DFT results

At the DFT (PBEsol) level, trigonal Hg3Cd3SeTe5 in P3m1 shows a single-crystal elastic constant C33 of 72.57 GPa, a single-crystal elastic constant C44 of 11.17 GPa and a Poisson's ratio (Hill) of 0.359.
In the lab, MgO2 (Pa-3) shows an optical gap of 4.41 eV (nanostructure, UV-Vis absorption). At the MN12-SX level, Ca_{Mg} in cubic MgO2 (on 1 of 16 sublattice sites) shows a computed max. energy gap near EF of 6.660 eV and a computed HOMO-LUMO energy gap ΔEHL of 6.660 eV.
According to MACE-MPA-0 (machine-learned potential), cubic ordered Li2BeSn0.25Ge0.75 in P-43m has a transverse acoustic velocity vT in polycrystalline form of 3.701 km/s and a Debye temperature ΘD from the average sound velocity of 520.9 K.
At the HSE06 hybrid DFT level, the (100) surface of tetragonal Cu2MgGeSe4 in I-42m (14.3 Å thin film) shows a mean nearest-neighbour distance of 2.367 Å, a height difference between the highest and lowest nuclei in the film of 14.60 Å and a min. internuclear distance of 2.248 Å.